First-principles data

According to DFT-r2SCAN, Ni4BeHg2Zn2 (space group #139) has an E_form of -0.09 eV atom⁻¹.
At the DFT-HSE06 level, ZnGaAlO4 (space group #74) shows a computed band gap of 5.10 eV.
At the DFT-r2SCAN level, KPa2P3 (space group #164) (remark: the magnetic order is undecided) shows a magnetic moment per atom of 0.04 μ_B/atom.
According to DFT-r2SCAN, CsLa4Ni9ZnGe10 (space group #119) has an E_form of -0.57 eV atom⁻¹.
At the r²SCAN+rVV10 level, SrLa5W2O12Cl5 (space group #2) shows an E_form of -3.23 eV atom⁻¹.
According to r²SCAN+rVV10, CsBa2LaPt2Zn2C12 (space group #164) has a mass per unit volume of 6.27 g/cm^3, an energy relative to competing phases of 6 meV atom⁻¹, a cohesive energy (E_coh) of 6.22 eV atom⁻¹ and a density of states at the Fermi energy of 0.27 per eV per atom.
According to DFT-r2SCAN, the (01-12) surface of CaAl3 (space group R-3m) has an E_vac − EF of 3.43 eV.
At the DFT-r2SCAN level, NiAs-type cobalt monoarsenide shows a mean atomic volume of 13.5 A^3/atom. In experiments on CoAs (Cmcm), the volume is 13.43 Å³/atom (diffraction).
At the r²SCAN+rVV10 level, CsAsSeS5 (space group #31) shows an E_form of -0.38 eV atom⁻¹.
At the DFT-r2SCAN level, La3BiO3 (space group #58) (non-spin-polarized) shows an E_form of -3.04 eV atom⁻¹.
According to r²SCAN+rVV10, Tl4Ta3WO12 (space group #166) has a mass per unit volume of 9.67 g/cm^3, an energy relative to competing phases of -7 meV atom⁻¹, a cohesive energy (E_coh) of 6.19 eV atom⁻¹ and a density of states at the Fermi energy of 0.08 per eV per atom.
At the DFT-r2SCAN level, ScIrAl4GeSi (space group #160) shows a bulk modulus K of 101 GPa.